Crystal	Symmetry	Case	observed	Method	Remark	Result
(100)-oriented tetragonal Al$_{2}$RuNb surface	I$\bar{4}$m2	slab thickness = 5.9 Å	-	PBEsol	-	surface energy 2.13 J/m^2
thorite (ThSiO$_{4}$)	-	-	-	HSE03	-	theoretical energy band gap 6.65 eV
(100)-oriented monoclinic NiRuSi$_{2}$ surface	P2$_{1}$	slab thickness = 9.1 Å	-	PBEsol	-	WF 4.56 eV
WGeSi	I4mm	(110) surface, 11.5 Å film	-	rSCAN	-	WF 4.38 eV
cubic TiSrO$_{3}$	Pm$\bar{3}$m	Nb$_\text{Ti}$ center, site fraction 1/8	-	r²SCAN	-	cell parameter a 3.930 Å; average nearest-neighbor distance at the 6-coordinate dopant site 1.971 Å; change in cell volume per atom 1.313 %
(11$\bar{2}$0)-oriented rhombohedral Al$_{2}$CTe surface	R3m	slab thickness = 9.2 Å	-	HSE06@PBE	-	electron affinity (EA) 3.69 eV
orthorhombic NiPdCoMn	Pmm2	-	-	PBEsol	doubtful	electronic density of states near the Fermi level (within about 0.2 eV) 0.863 states/eV per atom
hexagonal WS$_{2}$	P6$_{3}$/mmc	2D sheet, 3 monolayers	WS2 (R3m): electron affinity 3.62 eV (film, 1 layer, inverse photoemission with UPS)	PBE+D3(BJ)	-	electron affinity (EA) 3.97 eV
monoclinic CuLiO	C2/m	neutral V$_\text{O}$ center (next to 3 Cu and 1 Li), 24-atom cell, chemical potentials of the pure elements	-	PBE	-	defect formation enthalpy ΔH$_{f}$ 3.18 eV
(100)-oriented tetragonal Al$_{4}$Ba surface	I4/mmm	slab thickness = 11.3 Å	-	WC	doubtful: it includes the strain energy of another functional's geometry	surface energy 0.94 J/m^2
tetragonal HfTi$_{2}$CN$_{2}$	I4/mmm	neutral Hf$_\text{Ti}$ center, 30-atom supercell	-	PBEsol	-	mean outward displacement of first-shell atoms from the defect site 0.036 Å; maximum change in position of a host atom 0.059 Å
tetragonal GeC$_{3}$	P$\bar{4}$m2	-	-	PBEsol	-	theoretical energy band gap 1.15 eV
tetragonal TaPO$_{5}$	P4/nmm	-	TaPO5 (P21/c): volume 14.08 Å³/atom (diffraction)	PBE	-	V/N 12.3 Å³/atom
rhombohedral AlScInYO$_{6}$	R3	Sn$_\text{Al}$ center, site fraction 1/4	-	r²SCAN	-	cell parameter a 5.413 Å; cell parameter along the c axis 13.91 Å; average nearest-neighbor distance at the 6-coordinate dopant site 2.060 Å; change in cell volume per atom 2.964 %
CuBiS2	Pnma	(100) surface, 12.3 Å film	-	PBEsol	-	surface energy 0.42 J/m^2
Si4GeC3	P-43m	neutral Ge-on-Si antisite, 32-atom cell, from the pure elements	-	PET-OMAD-S (machine-learned potential)	-	defect formation enthalpy ΔH$_{f}$ 0.85 eV